Computed values

Pb2TiTaO6 in P4/mmm, #123 was studied in PBE, where its average DOS within approximately ±0.2 eV of the Fermi level equals 0.317 states/eV per atom. Within PBEsol, PtCuAl2 in P3m1, #156 is found to have an average DOS within approximately ±0.2 eV of the Fermi level of 0.382 states/eV per atom, an average band velocity magnitude at E_F of 6.903 10⁵ m/s, an unscreened plasma energy averaged over polarisation directions of 6.882 eV, an in-plane Drude plasma frequency of 6.733 eV, a Drude ħω_p (c-axis component) of 7.170 eV and an orientationally averaged ρλ figure of merit of 9.214 10⁻¹⁶ Ω m². Within PBE, face-centered cubic tantalum is found to have an average DOS within approximately ±0.2 eV of the Fermi level of 1.227 states/eV per atom, an average band velocity magnitude at E_F of 5.522 10⁵ m/s and a ΔE vs. BCC of 238.5 meV per atom. Ga2SeTe2 in C2/m was studied in LDA, where its average DOS within approximately ±0.2 eV of the Fermi level equals 0.328 states/eV per atom. HfTiN in Cmmm (-1.5% biaxial strain in the (001) plane) was studied in LAK, where its average DOS within approximately ±0.2 eV of the Fermi level equals 0.408 states/eV per atom. Within PBEsol, HfTaSi2 in Pmmm, #47 is found to have an average DOS within approximately ±0.2 eV of the Fermi level of 0.502 states/eV per atom and an average band velocity magnitude at E_F of 5.912 10⁵ m/s. HfZr3C3N in R3m was studied in MS2, where its average DOS within approximately ±0.2 eV of the Fermi level equals 0.160 states/eV per atom. When GdN (Fm-3m) is measured, the ordered moment is 7 μB (film, 79.4 nm, for Gd, SQUID saturation magnetisation). Within PW91, GdN (gadolinium nitride) in Fm-3m, #225 is found to have an average DOS within approximately ±0.2 eV of the Fermi level of 0.046 states/eV per atom, a spin polarisation in the vicinity of the Fermi level of 85.55 % and a largest local magnetic moment (spin contribution) of 7.122 μ_B. HfTi2 in C2/m (-1.2% uniaxial strain along [001]) was studied in r²SCAN, where its average DOS within approximately ±0.2 eV of the Fermi level equals 0.940 states/eV per atom, its elastic strain energy equals 1.240 meV per atom and its σ (uniaxial, tension positive) equals -1.603 GPa. Within PBEsol, RhAuPb4 in I422, #97 ([110] axis strained uniaxially by -0.8%) is found to have an average DOS within approximately ±0.2 eV of the Fermi level of 0.514 states/eV per atom, an elastic strain energy of 0.298 meV per atom and a σ (uniaxial, tension positive) of -0.520 GPa. Within LDA (VWN), V3Ge in Pm-3n (on the lattice of V3Sn) is found to have an average DOS within approximately ±0.2 eV of the Fermi level of 1.575 states/eV per atom. Ba2PbRuO6 in C2/m, #12 was studied in PBEsol, where its average DOS within approximately ±0.2 eV of the Fermi level equals 0.392 states/eV per atom, its spin polarisation in the vicinity of the Fermi level equals -7.89 % and its largest local magnetic moment (spin contribution) equals 0.988 μ_B.